First-principles data

BaMoF6 [R-3m] | r²SCAN+rVV10 | largest spin moment on one atom 1.284 μB
rhombohedral AuCrS2 [R-3m, no. 166], ε_biax = +1% in the (10-10) plane | r²SCAN50 | largest spin moment on one atom 3.038 μB | energy relative to the unstrained cell 3.016 meV/atom | mean in-plane stress, positive in tension 2.464 GPa
ilmenite NiTiO3 [R-3], -1.5% uniaxial strain along [0001], other dimensions held | rVV10+U+SOC (remark: not the ground state) | largest spin moment on one atom 1.762 μB | largest orbital moment on one atom, in size 0.141 μB [measured: unstrained NiTiO3 (R-3): ordered moment = 2.3 μB (for Ni, neutron diffraction)]
Cu$_{2}$MoBr$_{6}$ [R-3, #148], +2.4% biaxial strain in the (0001) plane, other dimensions held | HSEsol | largest spin moment on one atom 1.732 μB
NiWO4 [P2/c] | optB88-vdW (remark: not the ground state) | largest spin moment on one atom 1.561 μB [measured: ordered moment = 2.25 μB (for Ni, by neutron diffraction, on a single crystal)]
Y$_{2}$LuFeO [P4/mmm, #123], at 15 GPa | HSE | largest spin moment on one atom 3.065 μB
CaCoS$_{2}$O$_{8}$ [C2/m, #12] | HSE | largest spin moment on one atom 2.715 μB
MnAlF$_{5}$ [Immm, #71], +2.4% biaxial strain in the (100) plane, other dimensions held | r²SCAN+rVV10 | largest spin moment on one atom 4.419 μB | energy relative to the unstrained cell 11.19 meV/atom | mean in-plane stress, positive in tension 5.833 GPa [measured: unstrained MnAlF5 (phase not stated): ordered moment = 4.05 μB (for Mn, 1.2 K)]
hexagonal Gd$_{2}$O$_{3}$, +3.38% shear strain between [1-100] and [0001] | HSE | largest spin moment on one atom 6.921 μB | energy relative to the unstrained cell 4.028 meV/atom | shear stress 2.692 GPa
BaCo$_{2}$F$_{6}$ [P-31m, #162], +1.6% uniaxial strain along [11-20] | r²SCAN0 | largest spin moment on one atom 2.818 μB
Cu$_{2}$CdVS$_{2}$Se$_{2}$ [Fmm2, #42] | HSE | largest spin moment on one atom 1.128 μB
MoGaOCl$_{4}$ [C2, #5] | r²SCAN | largest spin moment on one atom 0.457 μB
Cu4Fe2SiGeS8 [Pm] | AM05 | largest spin moment on one atom 3.207 μB
BaNiZnF$_{6}$ [P312, #149] | r²SCAN+rVV10 | largest spin moment on one atom 1.758 μB
CaReF$_{6}$ [R-3, #148] | GGA-PBEsol | largest spin moment on one atom 1.702 μB
HfVF$_{6}$ [Fm-3m, #225] | LAK | largest spin moment on one atom 2.681 μB